compound & space group & system & functional & remark & result & lab value \\
\hline
BaAl2Ga2O7 & P63/m & at 4.5 GPa & MACE-MPA-0 (machine-learned potential) & - & elastic constant C44 70.23 GPa; Poisson's ratio (Voigt–Reuss–Hill average) 0.306; isotropic aggregate VP 7.124 km s⁻¹; transverse sound velocity vt of the polycrystalline aggregate 3.768 km s⁻¹; Debye temperature from elastic constants 542.5 K & - \\
Zn2SeS & P-4m2 & - & r2SCAN & - & effective mass of electrons 0.16 m_0 & - \\
C2H4Sb4 & P21/c & -1% biaxial strain in the (010) plane & r²SCAN+D3(BJ) & - & distance from C to its farthest first-shell neighbor 2.284 Å; out-of-plane strain ε⊥ for the (010) orientation 0.711 % & - \\
As3SbSTe5 & R3m & - & PET-OMat-S+D3(BJ) (machine-learned potential) & - & minimum optical phonon frequency ω_min at the Γ point (imaginary modes negative) -59.67 cm-1 & - \\
ordered In0.25Al0.75P0.25As0.75 & Pmm2 & -1.6% uniaxial strain along [001] & MACE-MPA-0+D3(BJ) (machine-learned potential) & - & cell volume per atom 23.2 Å³/atom & - \\
CdZnS2 & P3m1 & - & LDA & - & cell volume per atom 21.5 Å³/atom & - \\
AlV3 & P63/mmc & - & HSE06 & - & formation enthalpy -0.14 eV/atom & - \\
Ge4Sb2S7 & R-3m & - & rev-vdW-DF2 & - & cell volume per atom 21.6 Å³/atom & - \\
Mo5Ti3 & P4/mmm & - & HSE03 & - & density of electronic states g(E) within roughly 0.2 eV on either side of the Fermi level 0.956 states/eV per atom & - \\
ordered K0.6Li0.4NbO3 & P4/mbm & +3% biaxial strain in the (110) plane & HISS & - & calculated minimum vertical band gap 4.155 eV & unstrained K0.6Li0.4NbO3 (P4bm): band gap = 3.2 eV (298 K) \\
ScSbSeTe2 & - & 2D form & r2SCAN & doubtful & electron affinity 4.70 eV & - \\
SrAlGe & P-6m2 & - & PET-OMAD-S (machine-learned potential) & - & minimum optical phonon frequency ω_min at the Γ point (imaginary modes negative) 35.52 cm-1 & - \\
CdSn2S3 & I4/mmm & - & vdW-DF2 & - & density of electronic states g(E) within roughly 0.2 eV on either side of the Fermi level 0.054 states/eV per atom & - \\
ordered CdSe0.5Te0.5 & P3m1 & - & HSE06 & - & calculated minimum vertical band gap 1.043 eV & - \\
MnSn2 & I4/mcm & +2.4% biaxial strain in the (110) plane & optB88-vdW & - & density of electronic states g(E) within roughly 0.2 eV on either side of the Fermi level 0.812 states/eV per atom; spin polarization ratio near the Fermi energy -29.38 %; highest spin magnetic moment among all atomic sites 2.888 μ_B & unstrained MnSn2 (tetragonal, I4/mcm): ordered moment = 2.3 μB (for Mn, neutron diffraction) \\
C4H3F2N & Pbca & at 2 GPa & PET-OMat-S+D3(BJ) (machine-learned potential) & - & cell volume per atom 9.5 Å³/atom & C4H3F2N (Pbca) at ambient pressure: volume = 10.40 Å³/atom (120 K, diffraction) \\
BiAlBa2O6 & Fm-3m & - & MS2 & - & calculated minimum vertical band gap 0.243 eV & - \\
Pb2Sn2STe3 & P4mm & - & LAK & - & formation enthalpy -0.36 eV/atom & - \\
NiTeO & P4/nmm & - & PBEsol & doubtful & c lattice constant 7.483 Å & - \\
CuNi5 & P-6m2 & - & PBEsol & - & elastic constant C13 130.9 GPa; elastic constant C33 384.7 GPa; elastic constant C44 62.48 GPa; highest spin magnetic moment among all atomic sites 0.672 μ_B; Poisson's ratio (Voigt–Reuss–Hill average) 0.326; isotropic aggregate VP 5.938 km s⁻¹ & - \\
ScSi2 (scandium disilicide) & Cmcm & - & r²SCAN+rVV10 & - & density of electronic states g(E) within roughly 0.2 eV on either side of the Fermi level 0.354 states/eV per atom & - \\
HfFeAl5 & P4/mmm & - & HSE06 & - & calculated VBM–CBM gap 0.00 eV & - \\
Fe3MnC4 & Pmm2 & - & PBEsol & - & minimum optical phonon frequency ω_min at the Γ point (imaginary modes negative) -339.0 cm-1 & - \\
GeGaPSe & P3m1 & - & PET-OMat-S+D3(BJ) (machine-learned potential) & - & Hill-averaged shear modulus GH 31.80 GPa; isotropic Young's modulus in the Voigt–Reuss–Hill (VRH) scheme 75.26 GPa; elastic constant C11 123.6 GPa; elastic constant C12 20.55 GPa; elastic constant C13 14.09 GPa; elastic constant C33 48.30 GPa & - \\
Ce5Zn3 & P63/mcm & on the lattice of La5Zn3 & PBEsol+SOC & - & net magnetization 0.67 Bohr magnetons per atom & - \\
A15 PtNb3 & - & - & HSE06 & - & calculated VBM–CBM gap 0.00 eV & band gap = 0 eV (A15, a metal, no gap) \\
TiZrBaO5 & C2/c & on the lattice of BaZrGeO5 & HSE06 & - & calculated minimum vertical band gap 5.249 eV; median of the optical transition energies 9.733 eV & - \\
NpCs2Cl6 & Fm-3m & - & MACE-MPA-0+D3(BJ) (machine-learned potential) & without LO-TO splitting & highest optical phonon frequency at Γ 284 cm-1 & - \\
Li2Ga3AlIn2 & Immm & - & r2SCAN & - & calculated VBM–CBM gap 0.00 eV & - \\
Fe2PuSi2 & I4/mmm & - & MACE-MPA-0 (machine-learned potential) & not the ground state & formation enthalpy -0.54 eV/atom & - \\
A15 IrCr3 & - & at 5 GPa & LDA & - & density of electronic states g(E) within roughly 0.2 eV on either side of the Fermi level 1.401 states/eV per atom & - \\
Sn5Co2Y4 & C2/m & - & PBEsol & - & cell volume per atom 22.5 Å³/atom & - \\